Computed values

crystal & symmetry & system & theory & remark & result & experiment \\
\hline
ilmenite ZnSnO$_{3}$ & - & +3% equibiaxial strain in (0001) & PBEsol & - & atomic volume 11.8 A^3/atom & - \\
C15 CaAl$_{2}$ & - & - & PBE & - & Poisson's ratio ν$_{H}$ in the Hill approximation 0.198; longitudinal sound velocity v$_{l}$ (polycrystalline) 6.815 km/s; S-wave velocity of the polycrystalline material 4.184 km/s; Θ$_{D}$ (elastic) 494.5 K & - \\
ordered NbAs$_{0.5}$P$_{0.5}$ & Pc & +1.5% uniaxial strain parallel to [001] & MACE-MPA-0 (machine-learned potential) & - & atomic volume 16.6 A^3/atom & - \\
ThIr$_{2}$Si$_{2}$ & P4/nmm & - & PBEsol & - & electronic density of states near the Fermi level (within about 0.2 eV) 0.517 states/eV per atom & - \\
rhombohedral Sb & - & pressurized to 1.5 GPa & PBE & without LO-TO splitting & highest Γ-point phonon frequency 139 1/cm & Sb (R-3m) at ambient pressure: highest zone-centre phonon 150.8 cm⁻¹ (single crystal, 290 K, femtosecond pump-probe reflectivity) \\
LaY$_{2}$N$_{3}$ & P$\bar{3}$m1 & - & PBEsol & - & formation enthalpy -1.70 eV per atom & - \\
AlB$_{2}$As$_{3}$ & P$\bar{6}$m2 & - & PBE+D3(BJ) & - & mass density 4.327 g/cc; avg. NN distance r$_{NN}$ 2.093 Å; length of lattice vector a 3.382 Å; lattice parameter c 21.19 Å; ⟨d$_{NN}$⟩ (As site, 3-fold coordination) 2.153 Å & - \\
Li$_{2}$PtIn & F$\bar{4}$3m & - & r2SCAN & - & atomic volume 15.8 A^3/atom & - \\
Ba2SnPbO6 & Fm-3m & - & PBE & without LO-TO splitting & highest Γ-point phonon frequency 666 1/cm & - \\
ordered Zr$_{0.125}$Ti$_{0.875}$Si & Pmmm & - & PBEsol & - & atomic volume 14.6 A^3/atom & - \\
rock salt InAs & - & +1.6% equibiaxial strain in (111) & LDA & - & theoretical energy band gap 0.00 eV & unstrained InAs (cubic, F-43m): band gap 0.36 eV (300 K) \\
ordered GaAl$_{0.5}$In$_{0.5}$O$_{3}$ & R3 & -3% equibiaxial strain in (0001) & PBE & - & relative change in the (0001) interplanar spacing 2.228 % & - \\
ScS & Fm$\bar{3}$m & lattice fixed to that of SmS & PBEsol & - & avg. NN distance r$_{NN}$ 2.844 Å; ⟨d$_{NN}$⟩ (Sc site, 6-fold coordination) 2.844 Å & - \\
Mg$_{2}$PbSn$_{2}$S$_{5}$ & I4/mmm & - & PBEsol & - & theoretical energy band gap 0.00 eV & - \\
Rb₂NaBiF₆ & P4/mmm & in the Cs₂NaBiF₆ lattice & AM05 & - & theoretical energy band gap 3.38 eV & - \\
NaTl & Fd-3m & +3% biaxial strain in the (110) plane & PBE & - & electronic density of states near the Fermi level (within about 0.2 eV) 0.452 states/eV per atom; mean carrier speed at the Fermi energy 6.311 10⁵ m/s; E$_{strain}$ 5.283 meV/atom; half-trace of the in-plane stress tensor (compression negative) 0.890 GPa & - \\
In$_{6}$P$_{4}$SbAs & Pm & - & PET-MAD-S 1.6+D3(BJ) (machine-learned potential) & - & formation enthalpy -0.31 eV per atom & - \\
Li$_{3}$V$_{3}$S$_{5}$Se & Cm & +1.5% biaxial (001) strain at constant perpendicular cell length & PBEsol & - & electronic density of states near the Fermi level (within about 0.4 eV) 0.519 states/eV per atom; E$_{strain}$ 3.764 meV/atom; half-trace of the in-plane stress tensor (compression negative) 2.770 GPa & - \\
ordered ScGa$_{0.5}$Al$_{0.5}$O$_{3}$ & Cm & -3% strain along [010], no Poisson relaxation & r2SCAN & - & E$_{strain}$ 10.95 meV/atom; uniaxial stress (tension positive) -11.00 GPa & - \\
ordered Ga$_{0.75}$Al$_{0.25}$As$_{0.75}$Sb$_{0.25}$ & P3m1 & - & GFN1-xTB (tight binding) & - & bulk elastic modulus 59 GPa & - \\
beta-HGaO$_{2}$ & - & - & PBE & - & Θ$_{D}$ (elastic) 659.8 K & - \\
ScTaO$_{4}$ & P$\bar{4}$m2 & - & MS2 & doubtful & average electron effective mass 0.70 mₑ & - \\
Mg$_{3}$SSe$_{2}$ & P$\bar{3}$m1 & - & r2SCAN & - & atomic volume 19.4 A^3/atom & - \\
ZrSnCl$_{8}$ & P2 & - & PBE+D3(BJ) & doubtful & average electron effective mass 3.69 mₑ & - \\
ordered Ba$_{0.5}$Sr$_{0.5}$TiO$_{3}$ & Fm$\bar{3}$m & - & optB88-vdW & doubtful & directionally averaged hole effective mass (harmonic mean) 1.146 mₑ & - \\
TiGe & P6$_{3}$/mmc & initialized in the wurtzite phase & LDA & - & theoretical energy band gap 0.00 eV & - \\
D03 Cr3Al & Fm-3m & - & PBE & doubtful & mass density 5.878 g/cc; avg. NN distance r$_{NN}$ 2.560 Å; length of lattice vector a 5.913 Å; ⟨d$_{NN}$⟩ (Cr site, 8-fold coordination) 2.560 Å & - \\
AgIn2 & I4/mmm & at 0.5 GPa & PBE & - & length of lattice vector a 3.274 Å; lattice parameter c 12.84 Å; mass density 8.147 g/cc; avg. NN distance r$_{NN}$ 3.047 Å; shortest bond length from In to its first coordination sphere 3.047 Å; maximum distance from In to its first-shell neighbors 3.375 Å & - \\
Rb$_{2}$PdC$_{2}$ & P$\bar{3}$m1 & - & HSE06@PBE & - & theoretical direct gap E$_{g}$,dir 2.515 eV & smallest direct gap 2.77 eV (powder, diffuse reflectance) \\
MgCdZnO$_{3}$ & Cm & - & PBEsol & doubtful & directionally averaged hole effective mass (harmonic mean) 0.593 mₑ & - \\
GeS & Pnma & on the lattice of GeSe & r²SCAN+rVV10 & - & theoretical direct gap E$_{g}$,dir 1.797 eV & unstrained GeS (Pnma): smallest direct gap 1.7 eV (single crystal, 20 K, photoreflectance) \\
YNi$_{5}$ & P6/mmm & - & PBE & - & net magnetic moment μ 0.24 μB per atom & - \\